rhombohedral CuCrS2 (R3m), (11-20)-oriented surface, 3.5 Å thick film; LDA+U; net magnetic moment μ 0.8 μB/atom
Ba3Zr2HfO9 (P-3m1), In substituting for Ba (site 2 of 2), 1 in 6; revPBE (remark: doubtful: it includes the strain energy of another functional's geometry); energy of substitution 5.5 eV
rhombohedral MnBi2S4 (R-3m); DFT (LDA); net magnetic moment μ 0.7 μB/atom
tetragonal Bi2O2Te (I4/mmm), (101)-oriented surface, 7.6 Å thick film; DFT-PBEsol; γ_surf 0.5 J/m2
monoclinic ordered PbS0.8Se0.2 (C2/m), neutral V(S) (site 1 of 2), 30-atom cell, μ_i = μ_i(pure element); DFT-PBEsol; formation energy 2.1 eV
ordered Sc0.5In0.5N, thin (110)-oriented layer, approximately 9 Å thick, {100} in cubic notation; DFT-PBE (remark: doubtful: the gap is so narrow that the bands may be crossed or inverted); calculated band-gap energy 0.1 eV
tetragonal VSnO4 (I4_1md); DFT-r2SCAN; hole effective mass (harmonic mean over directions) 3.096 m0; maximum spin magnetic moment on a single atom 1.030 μB
α-Sc, (0001)-oriented surface, 10.2 Å thick film; DFT-PBE (remark: doubtful: it includes the strain energy of another functional's geometry); γ_surf 1.3 J/m2
monoclinic SiO2 (C2); r2SCAN0; calculated widest band gap in the vicinity of the Fermi level 8.656 eV; calculated E_gap (HOMO-LUMO) 8.656 eV; vs experiment: SiO2 (quartz, P3121): band gap 9.0 eV (approximate)
tetragonal RuCoAl2 (P4/mmm), (110)-oriented surface, 6.2 Å thick film; DFT-PBEsol; γ_surf 2.5 J/m2
monoclinic CdZn5Se5Te (Cm); DFT (LDA); calculated widest band gap in the vicinity of the Fermi level 0.821 eV; calculated E_gap (HOMO-LUMO) 0.821 eV
TiTaSi4 (C2), Sn substituting for Si (site 1 of 4), 1 in 20; PW91 (remark: doubtful: it includes the strain energy of another functional's geometry); energy of substitution 1.6 eV
α-Al2O3 (R-3c), (0001)-oriented surface, 6.6 Å thick film; HSE06@PBE; calculated band-gap energy 6.6 eV; vs experiment: bulk Al2O3 (R-3c): band gap 9.0 eV
CaAsTe3 (R-3), sheet, 1 layer; HSE06@PBE; calculated lowest direct band-gap energy E_dir 1.410 eV
BaGa2As2 (P21/c), (010) surface, 14.8 Å film; HSE06@PBE; calculated band-gap energy 1.4 eV
HfZrO4 (I-4m2); PBEsol+U; V/N 14 Å3/atom